First-principles data

Calculations on Be3InPBi2 in P-6m2 with DFT-PBEsol yield a N(E) within ~0.2 eV of E_F of 0.361 states/eV per atom.
Calculations on a 2D sheet of NbCrS4 with DFT-PBE yield an a-axis length of 3.352 angstrom, a b of 5.758 angstrom, an average distance from each atom to its closest neighbor of 2.397 angstrom and a thickness excluding van der Waals radii of 2.994 angstrom.
Calculations on Na2ClBr in R-3m (+1% biaxial strain in the (10-10) plane) with DFT-PBE yield a strain energy E_s of 0.341 meV/atom and a mean in-plane normal stress in the tension-positive convention of 0.396 GPa.
With DFT-PBE, we obtain for TiCdCu2S4 in I-42m (remark: without LO-TO splitting) an ω_max(Γ) of 401 cm⁻¹.
Calculations on SnGe3 in P-4m2 (+2% biaxial strain parallel to (100), zero out-of-plane strain) with PET-OMAD-S (machine-learned potential) yield a strain energy E_s of 7.849 meV/atom and a mean in-plane normal stress in the tension-positive convention of 2.376 GPa.
With DFT-PBEsol, we obtain for VCsBr3 in P63/mmc (FM ordering) an a-axis length of 7.445 angstrom, a unit-cell parameter c of 6.384 angstrom, a ρ of 4.591 g/cm3 and an average distance from each atom to its closest neighbor of 2.825 angstrom. In the lab, VCsBr3 (P63/mmc) shows a = 7.57, c = 6.32 Å (diffraction).
Calculations on a sheet of SnGeBi4Se8 (+0.5% biaxial strain in its plane) with vdW-DF-cx yield a calculated band-gap energy of 0.00 eV.
Calculations on WNbS4 in P-6m2 ((0001) in-plane biaxial strain of +1%) with PBE+D3(BJ) (remark: without LO-TO splitting) yield an ω_max(Γ) of 411 cm⁻¹.
With PBE+D3(BJ), we obtain for SnVSe4 in P-3m1 (with the lattice vectors of VSnS4) an average distance from each atom to its closest neighbor of 2.558 angstrom and a mean bond length between the Se site and its 3 nearest neighbours of 2.558 angstrom.
Calculations on CdPbS2 in P3m1 with DFT-PBE (remark: doubtful: the cell is unstable against strain in DFT) yield an elastic tensor component C11 of 51.65 GPa, an elastic tensor component C12 of 29.64 GPa, an elastic tensor component C13 of 30.06 GPa, an elastic tensor component C33 of 57.32 GPa and an elastic tensor component C44 of -9.70 GPa.
Calculations on SnSi2 in I41/amd with DFT-PBE (remark: doubtful) yield a N(E) within ~0.2 eV of E_F of 0.328 states/eV per atom.
With r2SCAN+rVV10, we obtain for Ge2BiGaTe5 in P3m1 a formation enthalpy of -0.13 eV atom⁻¹.
With DFT-PBE, we obtain for BaMnPBi in I4/mmm (-3% uniaxial strain along [001]) (remark: not the ground state) a net magnetization of 0.94 μB per atom.
Calculations on Al8Cu3Rh in C2 ((001) in-plane biaxial strain of +2.4%) with DFT (LDA) yield a first-shell Al bond distance (max.) of 3.286 angstrom and a lattice strain perpendicular to the (001) planes of -3.210 %.
Calculations on a 2D sheet of TiSSe (with the lattice vectors of SnSSe) with DFT-HSE06 yield a calculated band-gap energy of 1.14 eV.
With revPBE, we obtain for 4H-carborundum ((0001) in-plane biaxial strain of +1%) a volume of 10.9 Å3/atom. As measured, unstrained SiC (R3m) has a volume of 10.36 Å³/atom (diffraction).
Calculations on ZrVH3 in Cmcm with DFT-PBEsol yield a volume of 8.6 Å3/atom.
Calculations on YTaO4 in P21 (+1% biaxial strain in the (010) plane, other dimensions held) with DFT-PBEsol yield a calculated min. direct gap of 3.279 eV. In the lab, unstrained YTaO4 (C2/c) shows a band gap of 5.0 eV (transmittance).
With GW (G₀W₀@PBEsol), we obtain for common salt a calculated min. direct gap of 7.998 eV. In the lab, it shows a band gap of 8.6 eV (298 K).
Calculations on AlNbHfC in P3m1 with DFT-PBEsol yield a volume of 15.2 Å3/atom.
Calculations on AlMn3 in I4/mmm ((001) in-plane biaxial strain of +2%) with DFT-r2SCAN (remark: doubtful) yield a strain energy E_s of 5.050 meV/atom and a mean in-plane normal stress in the tension-positive convention of 3.100 GPa.
With DFT-PBEsol, we obtain for WMo4As4P in Cm (+2.4% biaxial strain in the (001) plane) a N(E) within ~0.2 eV of E_F of 0.458 states/eV per atom, a strain energy E_s of 22.72 meV/atom and a mean in-plane normal stress in the tension-positive convention of 9.445 GPa.
Calculations on Tl8C4Te2SeS in R3m (+2% biaxial strain in the (11-20) plane, other dimensions held) with PBE+D4 (remark: doubtful: it includes the strain energy of another functional's geometry) yield a strain energy E_s of -3.720 meV/atom.
With HSE06@PBE, we obtain for Al3BN4 in P3m1 (under 2 GPa pressure) a calculated min. direct gap of 6.120 eV.